Computed values

| Crystal | Space group | observed | Functional | Result |
|---|---|---|---|---|
| cubic PdFe3 | #225 | PdFe3 (Pm-3m): volume = 13.91 Å³/atom (diffraction) | r2SCAN | volume 12.9 Å³ per atom |
| orthorhombic Ta2ZrO7 | #52 | - | r2SCAN | bulk modulus 151 GPa |